Computed values

Measurements on YOF (R-3m) find a band gap of 7.2 eV (powder). According to r²SCAN0, tetragonal YOF has a theoretical band gap of 7.72 eV.